Calculated properties

With DFT-PBEsol, we obtain for Mo2 N5 Zr3 (R-3m) (under biaxial strain of -1.5% in the (0001) plane) a lattice constant a of 3.120 Å, a lattice constant c of 38.48 Å, a density of 8.224 g/cm³, a mean distance to the nearest neighbour of 2.202 Å, a shortest distance from Mo to its first shell of neighbours of 2.180 Å and a longest distance from Mo to its first shell of neighbours of 2.183 Å.

With DFT-PBEsol, we obtain for As1 Mn2 Na2 Sb1 (P4mm) (+1.2% axial strain in the [110] direction) a lattice constant a of 4.184 Å, a lattice constant c of 7.217 Å, a density of 4.635 g/cm³, a mean distance to the nearest neighbour of 2.735 Å, a shortest distance from Na to its first shell of neighbours of 3.102 Å and a longest distance from Na to its first shell of neighbours of 3.661 Å.

With DFT-PBE, we obtain for Cd1 Cu2 Te4 Ti1 (I-42m) (+1% axial strain in the [110] direction) a lattice constant a of 6.239 Å, a lattice constant c of 12.23 Å, a density of 5.567 g/cm³, a mean distance to the nearest neighbour of 2.651 Å, a shortest distance from Cd to its first shell of neighbours of 2.869 Å and a longest distance from Cd to its first shell of neighbours of 2.871 Å.

With PBE+U, we obtain for C2 Gd1 Mo1 (Pnma) a lattice constant a of 5.740 Å, a lattice constant b of 3.455 Å and a lattice constant c of 10.79 Å.

With DFT (LDA), we obtain for C3 Si2 Zr5 (C2/m) (at 3 gigapascals) a lattice constant a of 5.649 Å, a lattice constant b of 3.262 Å, a lattice constant c of 16.08 Å, a density of 6.189 g/cm³ and a mean distance to the nearest neighbour of 2.367 Å.

Calculations on Zr2TiN3 (P-3m1) with DFT-PBEsol yield a lattice constant a of 3.147 Å, a lattice constant c of 7.678 Å, a density of 6.870 g/cm³ and a mean distance to the nearest neighbour of 2.206 Å.

With PBE+U, we obtain for Ca3 Gd4 Pt4 Sn13 (P4/m) a lattice constant a of 11.55 Å and a lattice constant c of 4.612 Å.

Calculations on Ge1 Pd4 Pt2 Si2 (Amm2) (+1.6% axial strain in the [001] direction) with DFT-PBE yield a lattice constant a of 3.606 Å, a lattice constant b of 10.95 Å, a lattice constant c of 6.879 Å, a density of 11.55 g/cm³, a mean distance to the nearest neighbour of 2.465 Å and a shortest distance from Pt to its first shell of neighbours of 2.383 Å.

Calculations on Co6 Ge5 Si1 Zr1 (P6mm) (under biaxial strain of +3% in the (0001) plane) with DFT-PBEsol yield a lattice constant a of 5.113 Å, a lattice constant c of 7.557 Å, a density of 8.115 g/cm³, a mean distance to the nearest neighbour of 2.408 Å, a shortest distance from Ge to its first shell of neighbours of 2.392 Å and a longest distance from Ge to its first shell of neighbours of 2.659 Å.

With DFT-PBEsol, we obtain for silver antimony telluride (R-3m) a lattice constant a of 4.279 Å, a lattice constant c of 20.39 Å, a density of 7.471 g/cm³ and a mean distance to the nearest neighbour of 2.965 Å. When AgSbTe2 (R-3m) is measured, a = 4.295, c = 21.073 Å (neutron powder diffraction). When AgSbTe2 (Fm-3m) is measured, the density is 7.12 g/cm³ (composition may be Ag19Sb29Te52).

With DFT-PBEsol, we obtain for Tl2CdGeTe4 (I-42m) (+2% uniaxial strain along [001]) a lattice constant a of 8.267 Å, a lattice constant c of 7.115 Å, a density of 7.541 g/cm³, a mean distance to the nearest neighbour of 2.860 Å, a shortest distance from Ge to its first shell of neighbours of 2.629 Å and a longest distance from Ge to its first shell of neighbours of 2.629 Å. Experiment gives unstrained Tl2CdGeTe4 (I-42m) a = 8.383 Å.

With DFT-PBEsol, we obtain for Sr2MgOsO6 (Fm-3m) a lattice constant a of 7.864 Å, a density of 6.633 g/cm³, a mean distance to the nearest neighbour of 2.100 Å, a shortest distance from Mg to its first shell of neighbours of 2.015 Å and a longest distance from Mg to its first shell of neighbours of 2.015 Å.

With DFT-PBEsol, we obtain for B20 CoSi (P213) a lattice constant a of 4.383 Å, a density of 6.864 g/cm³ and a mean distance to the nearest neighbour of 2.296 Å. Experiment gives it a = 4.45 Å (cP8) and a density of 6.6 g/cm³ (cubic).

Calculations on Hf1 Ti2 W8 Zr1 (P3m1) (under biaxial strain of -1.2% in the (0001) plane) with DFT-PBE yield a lattice constant a of 5.318 Å, a lattice constant c of 8.709 Å, a density of 14.29 g/cm³, a mean distance to the nearest neighbour of 2.778 Å, a shortest distance from Hf to its first shell of neighbours of 3.119 Å and a longest distance from Hf to its first shell of neighbours of 3.304 Å.

Calculations on As1 Cu1 F3 Li4 (P6/mmm) with DFT-PBEsol yield a lattice constant a of 5.166 Å, a lattice constant c of 4.921 Å, a density of 3.260 g/cm³, a mean distance to the nearest neighbour of 1.986 Å, a shortest distance from Li to its first shell of neighbours of 1.850 Å and a longest distance from Li to its first shell of neighbours of 1.850 Å.

Calculations on Hg1 I1 N1 (P21/c) (at 4 gigapascals) with DFT (r2SCAN) yield a lattice constant a of 5.982 Å, a lattice constant b of 8.762 Å, a lattice constant c of 8.063 Å, a density of 6.916 g/cm³, a mean distance to the nearest neighbour of 2.181 Å and a mean distance from the I site to its first shell of neighbours of 2.624 Å.

With DFT (r2SCAN), we obtain for zirconium carbosulfide MAX phase (under biaxial strain of +2.4% in the (11-20) plane) a lattice constant a of 3.478 Å, a lattice constant c of 12.50 Å, a density of 5.856 g/cm³, a mean distance to the nearest neighbour of 2.431 Å, a shortest distance from C to its first shell of neighbours of 2.330 Å and a longest distance from C to its first shell of neighbours of 2.374 Å. Experimentally, unstrained Zr2CS (P63/mmc) has a density of 6.2 g/cm³. Experimentally, unstrained Zr2CS (hexagonal, P63/mmc) has a = 3.39, c = 12.1 Å.

Calculations on Ge2 Hf1 N8 Si3 (C2) (under biaxial strain of -2% in the (001) plane) with DFT (r2SCAN) yield a lattice constant a of 9.359 Å, a lattice constant b of 6.504 Å, a lattice constant c of 6.488 Å, a density of 5.836 g/cm³, a mean distance to the nearest neighbour of 1.753 Å and a shortest distance from Si to its first shell of neighbours of 1.691 Å.

With DFT-PBE, we obtain for hexagonal diamond silicon (P63/mmc) a lattice constant a of 3.850 Å, a lattice constant c of 6.363 Å, a density of 2.283 g/cm³ and a mean distance to the nearest neighbour of 2.363 Å. When it is measured, a = 3.8, c = 6.28 Å (δ, hP4, metastable, decompressed from β-Si). When Si (α) is measured, the density is 2.33 g/cm³ (298 K).

Calculations on N7 Sc6 Y1 (C2/m) (under biaxial strain of -1% in the (010) plane) with DFT-PBEsol yield a lattice constant a of 13.84 Å, a lattice constant b of 3.220 Å, a lattice constant c of 7.776 Å, a density of 4.724 g/cm³, a mean distance to the nearest neighbour of 2.206 Å and a shortest distance from Y to its first shell of neighbours of 2.306 Å.

Calculations on N5 Sc3 Y2 (C2/m) (under biaxial strain of +0.75% in the (001) plane) with DFT-PBE yield a lattice constant a of 11.05 Å, a lattice constant b of 3.322 Å, a lattice constant c of 8.087 Å, a density of 4.928 g/cm³, a mean distance to the nearest neighbour of 2.283 Å and a shortest distance from Sc to its first shell of neighbours of 2.262 Å.

Calculations on CuCd4As3 (P-6m2) (at 6 GPa) with DFT-PBEsol yield a lattice constant a of 4.656 Å, a lattice constant c of 8.269 Å, a density of 7.895 g/cm³, a mean distance to the nearest neighbour of 2.701 Å, a shortest distance from Cd to its first shell of neighbours of 2.636 Å and a longest distance from Cd to its first shell of neighbours of 3.077 Å.

Calculations on Ag2 Na1 (Fd-3m) with DFT-PBE yield a lattice constant a of 8.018 Å, a density of 6.154 g/cm³ and a mean distance to the nearest neighbour of 2.998 Å. In experiments on Ag2 Na1 (Fd-3m), a = 7.95 Å (quoted from Feschotte and Spitz).

Calculations on Ge1 N4 Si2 (P21/m) (under biaxial strain of +2% in the (001) plane) with DFT-PBE yield a lattice constant a of 7.949 Å, a lattice constant b of 3.045 Å, a lattice constant c of 7.776 Å, a density of 3.785 g/cm³, a mean distance to the nearest neighbour of 1.766 Å and a shortest distance from Ge to its first shell of neighbours of 1.843 Å.

With PBE+D3(BJ), we obtain for Re1 S4 W1 (P-6m2) a lattice constant a of 3.146 Å, a lattice constant c of 12.00 Å, a density of 8.042 g/cm³ and a mean distance to the nearest neighbour of 2.403 Å.

Calculations on Fe2CoPt2Ir3 (Pmm2) (-2% biaxial strain in the (010) plane) with DFT-PBEsol yield a lattice constant a of 3.637 Å, a lattice constant b of 3.877 Å, a lattice constant c of 7.374 Å, a density of 18.17 g/cm³, a mean distance to the nearest neighbour of 2.561 Å and a shortest distance from Fe to its first shell of neighbours of 2.535 Å.

Calculations on thorium dodecaboride (Fm-3m) (at 5 gigapascals) with DFT (r2SCAN) yield a lattice constant a of 7.546 Å, a density of 5.591 g/cm³, a mean distance to the nearest neighbour of 1.818 Å, a shortest distance from B to its first shell of neighbours of 1.736 Å, a longest distance from B to its first shell of neighbours of 1.800 Å and a change in volume of -2.037 %. When ThB12 (UB12 type, Fm-3m) is measured, a = 7.612 Å (powder, prepared at 65 kbar, X-ray diffraction).

Calculations on Al2 La1 Lu1 O6 (R32) with DFT-PBE yield a lattice constant a of 5.338 Å, a lattice constant c of 12.96 Å, a density of 7.228 g/cm³, a mean distance to the nearest neighbour of 1.991 Å, a shortest distance from Al to its first shell of neighbours of 1.900 Å and a longest distance from Al to its first shell of neighbours of 1.937 Å.

Calculations on Hf3GeO8 (Pmm2) (at 6 GPa) with DFT-PBEsol yield a lattice constant a of 3.462 Å, a lattice constant b of 6.961 Å, a lattice constant c of 5.167 Å, a density of 9.816 g/cm³, a mean distance to the nearest neighbour of 1.944 Å and a shortest distance from Ge to its first shell of neighbours of 1.833 Å.

With rev-vdW-DF2, we obtain for Bi2CoNiO6 (P4mm) (-2% uniaxial strain along [001]) a lattice constant a of 3.728 Å, a lattice constant c of 8.258 Å, a density of 9.140 g/cm³, a mean distance to the nearest neighbour of 1.983 Å, a shortest distance from Co to its first shell of neighbours of 1.832 Å and a longest distance from Co to its first shell of neighbours of 1.886 Å.

With DFT (LDA), we obtain for ordered AlAs0.5P0.5 (P3m1) (P3m1 configuration, 17% heteroatomic pairs) a lattice constant a of 3.920 Å, a lattice constant c of 19.20 Å, a density of 3.118 g/cm³ and a mean distance to the nearest neighbour of 2.386 Å.

With PBE+U, we obtain for B6 Eu2 Rh9 (P6/mmm) a lattice constant a of 5.684 Å and a lattice constant c of 8.508 Å.